Crystal; Symmetry; System; Functional; Remark; Result; expt.
LiAgGa2S4; I-42m; +1.2% biaxial strain in the (001) plane; HISS; -; "calculated minimum direct band gap 3.082 eV; strain-induced change in total energy 1.816 meV atom⁻¹; average in-plane stress (σxx + σyy)/2 (tensile > 0) 1.164 GPa"; -
InAl2N3; Imm2; +1% (010) biaxial strain, out-of-plane dimension fixed; GGA-PBEsol; -; calculated minimum direct band gap 1.712 eV; -
RbAg2RhF6; R-3; -; r2SCANh; -; calculated minimum direct band gap 3.428 eV; -
cadmium telluride; -; +2% (111) biaxial strain, out-of-plane dimension fixed; HSE; -; calculated minimum direct band gap 1.331 eV; unstrained CdTe (F-43m): band gap = 1.45 eV (bulk)
MgGa2GeN4; I-42m; in the MgGa2SnN4 lattice; DFT-LDA; -; calculated minimum direct band gap 1.714 eV; -
Tl2SrPbBr6; R3; -; DD-PBE0; -; calculated minimum direct band gap 5.159 eV; -
calcium metavanadate; C2/m; -; GGA-PBEsol; -; calculated minimum direct band gap 2.870 eV; -
monocalcium aluminate; P2_1/m; ε_[100] = -1.2%, uniaxial; GGA-PBEsol; -; calculated minimum direct band gap 5.117 eV; -
AlB2N3; Imm2; +2% (010) biaxial strain, out-of-plane dimension fixed; HSE; -; calculated minimum direct band gap 4.915 eV; -
LuInB2O6; R-3; in the LuGaB2O6 lattice; PBEsol+D3; -; calculated minimum direct band gap 4.967 eV; -
LaCO; C2/m; -; optPBE-vdW; -; calculated minimum direct band gap 2.998 eV; -
Bi3AsSe6; R3m; under biaxial strain of -1% in the (0001) plane; HISS; -; calculated minimum direct band gap 0.737 eV; -
Ge5Si; I-4m2; -; B3PW91; doubtful: the k-mesh, or the interpolation on it, may be too coarse; calculated minimum direct band gap 1.465 eV; -
ordered Sn0.125Si0.875; Cm; +1.6% (001) biaxial strain, out-of-plane dimension fixed; HSE; -; "calculated minimum direct band gap 1.107 eV; strain-induced change in total energy 7.217 meV atom⁻¹; average in-plane stress (σxx + σyy)/2 (tensile > 0) 3.225 GPa"; -
sphalerite-type cadmium selenide; -; uniaxial strain ∥ [111]: +3%, transverse dimensions constant; GLLB-SC; -; calculated minimum direct band gap 1.239 eV; unstrained CdSe (zincblende, F-43m): band gap = 1.7 eV (300 K)
Sc6AlN7; R-3; -; GW (G₀W₀@HSE06); -; calculated minimum direct band gap 2.585 eV; -
CdZn4S4Se; R3m; -; HISS; -; calculated minimum direct band gap 2.227 eV; -
HgZn3Se2Te2; P3m1; uniaxial strain ∥ [11-20]: +3%, transverse dimensions constant; TPSSh; -; calculated minimum direct band gap 0.387 eV; -
BaMgC2O6; R-3; in the SrMgC2O6 lattice; HSEsol; -; calculated minimum direct band gap 6.208 eV; -
TlNbO4; Pnc2; in the InNbO4 lattice; AK13; -; calculated minimum direct band gap 2.942 eV; -
Cs3RbAuI2Cl; Pm; -; HSE; -; calculated minimum direct band gap 4.070 eV; -
molybdenum trioxide-II; P2_1/m; under biaxial strain of +1.5% in the (001) plane; HSE; -; calculated minimum direct band gap 4.385 eV; MoO3 (orthorhombic alpha-MoO3, Pnma): smallest direct gap = 3.2 eV (nanostructure, diffuse reflectance spectroscopy)
SrPb3S4; R-3m; ε_[1-100] = +0.5%, uniaxial; HSE; -; "calculated minimum direct band gap 1.460 eV; strain-induced change in total energy 0.141 meV atom⁻¹; uniaxial stress (+ tensile, − compressive) 0.338 GPa"; -
BeHg2Zn2Se5; I-4m2; -2.4% uniaxial strain along [100]; r2SCAN+rVV10; -; calculated minimum direct band gap 0.717 eV; -
Sr2TaNbF14; Pm; under biaxial strain of +1.5% in the (001) plane; mBEEF; -; calculated minimum direct band gap 5.431 eV; -
BaHfP2O8; P-3m1; under biaxial strain of +1.5% in the (0001) plane; v2-sregTM; -; calculated minimum direct band gap 4.604 eV; -
Y5InN6; P2/m; -; DD-RSH-CAM; -; calculated minimum direct band gap 1.758 eV; -
Y2O2S; P-3m1; on the lattice of Bi2O2S; r²SCAN; -; calculated minimum direct band gap 3.389 eV; -
CaSn2Se3; Immm; [001]–[010] shear strain: +0.75%; HSE; doubtful: the cell may not be fully relaxed; "calculated minimum direct band gap 1.016 eV; strain-induced change in total energy 0.075 meV atom⁻¹; τ_shear 0.140 GPa"; -
Mg2PN3; Cmc2_1; -; M06-2X; -; calculated minimum direct band gap 8.491 eV; -
Cu2CdSiS2Te2; C2; ε_[001] = -1%, uniaxial; HSE; -; "calculated minimum direct band gap 1.690 eV; strain-induced change in total energy 0.345 meV atom⁻¹; uniaxial stress (+ tensile, − compressive) -0.464 GPa"; -
gallium nitride; -; under biaxial strain of +2% in the (11-20) plane; DD-r2SCANH; -; calculated minimum direct band gap 3.286 eV; unstrained GaN (P63mc): band gap = 3.39 eV (300 K)